Calculated properties

LDA predicts that ordered Hg0.5Zn0.5F2 [I41/amd, #141] (remark: doubtful: it includes the strain energy of another functional's geometry) has an E_form of -1.92 eV atom⁻¹.
optB88-vdW gives CuAl [R-3m, #166] ((0001) in-plane biaxial strain of -3%) a V/N of 13.4 Å³/atom. Experimentally, unstrained CuAl (C2/m) has a volume of 14.03 Å³/atom (diffraction).
AM05 predicts that Hg3ZnSe2TeS [Pm] (+2% biaxial strain in the (001) plane) has an elastic strain energy of 5.499 meV per atom and an average in-plane normal stress (+ tensile, − compressive) of 1.523 GPa.
PBEsol predicts that a free-standing 2D crystal of ordered WS0.5Se1.5 (remark: doubtful) has a CBM depth below vacuum of 3.43 eV.
optB86b-vdW predicts that CoFeO2 [P3m1, #156] has a net magnetic moment μ of 1.68 μB/atom.
r²SCAN predicts that In2AlSc3N6 [P31m, #157] has a directional harmonic mean hole mass ⟨1/mh*⟩⁻¹ of 1.480 m_0.
LDA gives SnCr2V [Fm-3m, #225] (remark: doubtful) a Debye temperature from elastic constants of 439.5 K.
PET-MAD-S 1.6 (machine-learned potential) gives TiCu2Cs2Se4 [P42/mcm, #132] a V/N of 27.5 Å³/atom. Measurements on TiCu2Cs2Se4 (P42/mcm) find a volume of 27.08 Å³/atom (153 K, diffraction).